First-principles data

crystal	space group	case	measured	theory	atomic volume [Å³/atom]
triclinic AlTeAt	P-1	-	-	rVV10	37.6
orthorhombic barium strontium magnesium antimonide (BaSrMgSb2)	Cmc21	-	-	MACE-MPA-0 (machine-learned potential)	35.9
YScO4	Cm	+1% biaxial strain in the (010) plane	-	DFT-LDA	11.3
triclinic HHgCl3	P-1	pressure: 1.5 GPa	-	PET-MAD-S 1.6+D3(BJ) (machine-learned potential)	22.1
orthorhombic CaSnSeTe	Pmm2	-	-	HSE	30.5
rhombohedral SbN9	R-3	pressure: 4 GPa	-	HSE06+D3(BJ)	12.5
Ti3NiPd2Ge3	Amm2	-	-	r²SCAN	14.9
rhombohedral lithium cadmium zinc antimonide (Li2CdZnSb2)	R3m	-	-	PET-MAD-S 1.6 (machine-learned potential)	23.0
trigonal Ga5Al3TeSe7	P3m1	(0001)-plane biaxial strain: -0.75%	-	rVV10	26.1
Heusler ScNi2Sn	-	-	volume 15.10 Å³/atom (diffraction)	GGA-PBEsol	14.7
Ta5NbRu2	I4/mmm	-	-	PET-OMAD-S (machine-learned potential)	16.5
tetragonal TiNiIn5 intermetallic	P4/mmm	-	-	HSE12	20.1
orthorhombic Pd6In3Hf2Ga intermetallic	Cmmm	-	-	r²SCAN+SOC	17.3
cubic nickel palladium carbide (Ni3PdC)	Pm-3m	-	-	r²SCAN	10.7
orthorhombic V2W intermetallic	Fmmm	-	-	BEEF-vdW	14.3
orthorhombic strontium iridium palladium nitride (Sr2IrPdN2)	Pmmm	-	-	GGA-PBEsol	18.2
cubic rubidium tin hydride (Rb2SnH6)	Fm-3m	-	-	GGA-PBEsol	16.5
monoclinic Mg3Te2S	Cc	-	-	r²SCAN	29.6
cubic MgLaScCd intermetallic	F-43m	-	-	TM	26.0
orthorhombic indium gallium arsenide (InGaAs2)	Cmmm	-	-	r²SCAN-L	27.2
W2MoS4Se2	P-6m2	-	-	r²SCAN+D3(BJ)	19.3
rhombohedral elemental bismuth	R-3m	+1.5% [1-100] uniaxial strain	unstrained Bi (R-3m): volume 35.38 Å³/atom (diffraction)	DFT-LDA	33.9
cubic zirconium platinum germanide (ZrPtGe)	F-43m	pressure: 4.5 GPa	ZrPtGe (Pnma) at ambient pressure: volume 16.91 Å³/atom (295 K, diffraction)	MACE-MPA-0 (machine-learned potential)	19.3
cubic iron rhodium cobalt silicide (FeRhCoSi)	F-43m	-	-	GGA-PBEsol	11.8